We ran HSE06 hybrid DFT on the (110) surface of Mg4AgGa5 (P4/mmm) (6.3 Å film) and found that its electron work function is 3.94 eV.
When a neutral vacant germanium site in GeSi6Sn (P3m1) (pure-element reservoirs, 32-atom supercell) is calculated with r2SCAN meta-GGA, the E_f is 3.49 eV.
We ran HISS on BiNSr3 (Pm-3m) and found that its calculated largest energy gap near the Fermi level is 1.255 eV and its calculated HOMO-LUMO energy gap ΔEHL is 1.255 eV. When it is measured, the optical gap is 0.89 eV (at an unstated temperature, by diffuse reflectance, on a powder).
We ran r2SCAN meta-GGA on substitutional chlorine on the fluorine site in F6MoRa (R-3m) (1/18 substitution) (remark: doubtful: the cells may differ in a second way, such as a distortion that only some of them made, so their differences needn't come from the stated change) and found that its a-axis length is 7.823 Å, its unit-cell parameter c is 7.633 Å, its d_avg (doped site to nearest atom) is 2.350 Å and its change in cell volume per atom is 5.260 %.
We ran HSE06 hybrid DFT on the (010) surface of Mn2Fe3Pd (C2/m) (7.0 Å film) (remark: doubtful: it includes the strain energy of another functional's geometry) and found that its E_surf is 0.87 J m-2.
We ran SCAN+rVV10 on substitutional tin on the aluminum site in Al2Na2SSe3 (C2) (1/8 substitution) and found that its total spin magnetic moment of the cell is 1 Bohr magnetons and its maximum site-projected spin moment is 0.211 Bohr magnetons.
When substitutional copper on the magnesium site in wolframite-type MgO4W (P2/c) (dopant: Cu, 12.5%) is calculated with DFT (PBEsol), the total spin magnetic moment of the cell is 1 Bohr magnetons and the maximum site-projected spin moment is 0.619 Bohr magnetons.
When the (100) surface of RbCaCl3 (P4/mbm) (7.4 Å film) is calculated with DFT (PBEsol), the calculated minimum vertical band gap is 5.213 eV.
We ran r2SCAN+rVV10 on a neutral copper-on-silver antisite in AgCu2I4 (I-4) (periodic cell with 35 atoms) and found that its D(E) averaged from about 0.4 eV below to about 0.4 eV above EF is 0.718 states/eV per atom.
We ran PET-OMat-S (machine-learned potential) on Ti (R-3m) and found that its volume per atom is 17.3 A^3/atom. Experiment gives Ti (P63/mmc) a volume of 17.66 Å³/atom (diffraction).
We ran HSE06 hybrid DFT on a neutral vacant scandium site (site 2 of 2) in Sc3Te4 (Cmmm) (periodic cell with 28 atoms) and found that its D(E) averaged from about 0.4 eV below to about 0.4 eV above EF is 0.166 states/eV per atom.
When Au substituting for Al in Co2AlSi2 (P-3m1) (1 in 6) is calculated with r2SCAN meta-GGA, the D(E) averaged from about 0.4 eV below to about 0.4 eV above EF is 0.369 states/eV per atom.
We ran r2SCAN meta-GGA on V substituting for Ta in Mn2Ta2O7 (C2/m) (1 in 6) (remark: not the ground state) and found that its total spin magnetic moment of the cell is 30 Bohr magnetons and its maximum site-projected spin moment is 4.293 Bohr magnetons.
When the Ru5W (10-10) surface (P-62m) (4.1 Å thick film) is calculated with r2SCAN meta-GGA, the D(E) averaged from about 0.2 eV below to about 0.2 eV above EF is 1.186 states/eV per atom.
We ran r2SCAN meta-GGA on CrMoN4Ti2 (P3m1) and found that its calculated energy gap is 0.00 eV.
When HfSb4Ta4 (I4/m) is calculated with MS1, the D(E) averaged from about 0.4 eV below to about 0.4 eV above EF is 0.464 states/eV per atom.
We ran HSE06 hybrid DFT on the Sb2Sr2Te (101) surface (I4/mmm) (12.5 Å thick film) (remark: doubtful: it includes the strain energy of another functional's geometry) and found that its E_surf is 0.34 J m-2.
When Al3As8GaSr6 (P1) is calculated with HSE06 hybrid DFT, the average bond length from Al to its 4 closest atoms is 2.493 Å.
When substitutional sulfur on the nitrogen site in Ga2GeMgN4 (I-42m) (dopant: S, 5%) is calculated with r2SCAN meta-GGA, the a-axis length is 4.632 Å, the unit-cell parameter c is 8.942 Å, the avg. dopant–NN distance (4 neighbors) is 2.301 Å and the change in cell volume per atom is 4.010 %.
We ran HISS on the L21 GdInPd2 (110) surface (9.5 Å thick film) and found that its calculated energy gap is 0.00 eV.
We ran r2SCAN+rVV10 on a neutral vacant sulfur site (site 3 of 4) in MoNbS2Se2 (Pm) (pure-element reservoirs, 24-atom supercell) and found that its E_f is 3.78 eV.
We ran r2SCAN+D3(BJ)+SOC on a neutral H interstitial in Hf4Se5Te3 (Pm) (24-atom cell, from the pure elements) (remark: doubtful: it includes the strain energy of another functional's geometry) and found that its E_f is 1.04 eV.
When a neutral F interstitial in Rb2CdSnTe4 (I-42m) (32-atom cell) is calculated with r2SCAN meta-GGA, the calculated largest energy gap near the Fermi level is 1.213 eV and the calculated HOMO-LUMO energy gap ΔEHL is 0.000 eV.
We ran HSE06 hybrid DFT on substitutional scandium on the lanthanum site in Bi5La3Ti (P6_3/mcm) (1/12 substitution) (remark: doubtful) and found that its D(E) averaged from about 0.4 eV below to about 0.4 eV above EF is 0.253 states/eV per atom.